Calculations on GaAlN2 [P3m1] (-1% uniaxial strain along [11-20]) with DFT-PBEsol yield an elastic strain energy of 1.076 meV/atom and a σ (uniaxial, tension positive) of -3.103 GPa.

Calculations on Ga$_3$PAs$_2$ [Imm2] with WC yield an average electron effective mass of 0.05 m_0.

As measured, LaCuS2 (P21/c) has a volume of 20.70 Å³/atom (diffraction). Calculations on LaCuS$_2$ [P2$_1$/c] with DFT-PBE yield a cell volume per atom of 21 Å3/atom.

Calculations on Si2GeSn [Pmma] (+1.6% uniaxial strain along [100]) with PW91 yield a DOS within ~0.2 eV of E$_F$ of 0.093 states/eV per atom.

Calculations on Li$_8$GeO$_6$ [P6$_3$cm] with SCAN yield a calculated direct band gap of 4.178 eV.

With DFT-r2SCAN, we obtain for rhombohedral CsGeCl3 [R3m] (-0.75% biaxial strain in the (0001) plane) a calculated band gap E$_g$ of 2.4 eV.

Calculations on IrCu [P4/mmm] with DFT (LDA) yield a resistivity–mean free path product in the basal plane of 3.975 10⁻¹⁶ Ω m² and a product of resistivity and electron mean free path along the c direction of 5.071 10⁻¹⁶ Ω m².

Calculations on 1T-TaS2 [P-3m1] (at 4 GPa) with PBE+D3(BJ) yield a ΔV/V$_0$ of -6.407 %.

Calculations on LiLaTi$_2$O$_6$ [I$\bar{4}$2m] with DFT-PBEsol (remark: doubtful) yield an average electron effective mass of 0.70 m_0.

With SevenNet-l3i5 (machine-learned potential), we obtain for Hg4SSeTe2 [P4/mmm] a lowest optical phonon frequency at Γ (imaginary shown as negative) of -68.73 1/cm.

With DFT-PBE, we obtain for AuCu2Sn [Amm2] a DOS within ~0.2 eV of E$_F$ of 0.290 states/eV per atom.

Calculations on NbCo$_2$Al [P4/mmm] with MACE-MPA-0 (machine-learned potential) (remark: without LO-TO splitting) yield a highest phonon wavenumber at q = 0 (without LO–TO splitting) of 318 1/cm.

Calculations on Sc$_2$Ru$_3$Ni$_3$C$_2$ [P$\bar{4}$m2] with DFT-PBE yield a cell volume per atom of 13 Å3/atom.

With DFT-PBEsol, we obtain for Ba$_3$Sn$_2$TiO$_9$ [P4/mmm] an average electron effective mass of 0.25 m_0.

With DFT-PBE, we obtain for ordered SrZr$_{0.5}$Hf$_{0.5}$O$_3$ [P4mm] a heat of formation of -3.3 eV atom⁻¹.

Calculations on ordered Ge$_{0.5}$Si$_{0.5}$O$_2$ [P2$_1$] (uniaxial [100] strain of +1%) with DFT-PBEsol yield an elastic strain energy of 0.082 meV/atom and a σ (uniaxial, tension positive) of 0.467 GPa.

With rev-vdW-DF2, we obtain for Ge$_5$O$_6$ [P2$_1$/c] a calculated direct band gap of 2.226 eV.

Calculations on HfZrFeAl [F$\bar{4}$3m] with PET-OMat-S (machine-learned potential) (remark: without LO-TO splitting) yield a highest phonon wavenumber at q = 0 (without LO–TO splitting) of 279 1/cm.

Calculations on WMoO6 [Amm2] (+3% uniaxial strain along [010], other dimensions held) with DFT-PBE (remark: without LO-TO splitting) yield a highest phonon wavenumber at q = 0 (without LO–TO splitting) of 928 1/cm.

Calculations on MgCdZn2S4 [P3m1] with PBE0@PBE yield a calculated direct band gap of 3.483 eV.

Calculations on Co2GeSi [P21] (+4.5% uniaxial strain along [100]) with DFT-PBE yield a lattice constant a of 4.740 Å, a lattice parameter b of 4.477 Å, a lattice parameter c of 4.495 Å, a theoretical density of 7.612 g/cm³, a mean NN distance of 2.335 Å and a shortest Co nearest-neighbour distance of 2.313 Å.

With MACE-MPA-0 (machine-learned potential), we obtain for AlInO3 [R3c] a modulus of rigidity (Hill average) of 91.27 GPa, a Young's modulus E in the Hill approximation of 231.7 GPa, an elastic stiffness c11 of 344.4 GPa, an elastic stiffness c12 of 148.3 GPa, an elastic stiffness c13 of 84.74 GPa and an elastic stiffness c33 of 231.5 GPa.

With DFT (LDA), we obtain for RuCoNi$_2$Si$_8$ [P2/m] (-3% isotropic strain within the (001) plane) (remark: doubtful) an elastic strain energy of 23.45 meV/atom.

In the lab, AuCrS2 (R3m) shows a volume of 18.78 Å³/atom (diffraction). With DFT-PBE, we obtain for AuCrS2 [R-3m] (remark: not the ground state) a cell volume per atom of 17 Å3/atom.

With PBE+U, we obtain for Ba$_2$EuGa$_2$Al$_3$ [P6$_3$/mmc] a magnetic moment per atom of 0.0 Bohr magnetons per atom.

When unstrained LaMnO3 (Pnma) is measured, the volume is 12.12 Å³/atom (diffraction). Calculations on orthorhombic perovskite lanthanum manganite (+0.8% isotropic strain within the (001) plane) with SevenNet-l3i5 (machine-learned potential) yield a cell volume per atom of 13 Å3/atom.

Calculations on Al$_6$PAs$_3$Sb$_2$ [Pmm2] with DFT-r2SCAN (remark: doubtful) yield a hole eff. mass (directional harmonic avg.) of 0.306 m_0.

Calculations on Sr$_2$MnFeO$_6$ [P4/mmm] with DFT-PBEsol yield a lattice constant a of 3.793 Å, a lattice parameter c of 7.597 Å, a theoretical density of 5.804 g/cm³ and a mean NN distance of 2.052 Å.

With DFT-PBEsol, we obtain for ordered LiTa$_{0.5}$Nb$_{0.5}$O$_3$ [R3] (+1.5% isotropic strain within the (11$\bar{2}$0) plane) a hole eff. mass (directional harmonic avg.) of 1.868 m_0, an elastic strain energy of 3.462 meV/atom and a half-trace of the in-plane stress tensor (compression negative) of 3.816 GPa.

With DFT (LDA), we obtain for MnCo$_7$ [Pmm2] (remark: doubtful) a DOS within ~0.2 eV of E$_F$ of 1.206 states/eV per atom, a spin polarisation in the vicinity of the Fermi level of -16.07 % and a largest atomic spin magnetic moment of 1.561 Bohr magnetons.

Calculations on Ru$_6$GeAs [R$\bar{3}$m] with PET-OMat-S (machine-learned potential) yield a heat of formation of 0.2 eV atom⁻¹.

Calculations on anatase (titanium dioxide) (uniaxial ε_[001] = +2%, ε$_⊥$ = 0) with DFT (LDA) yield a mean NN distance of 1.922 Å, a shortest Ti nearest-neighbour distance of 1.922 Å and a longest Ti–neighbour distance in the first coordination sphere of 1.986 Å.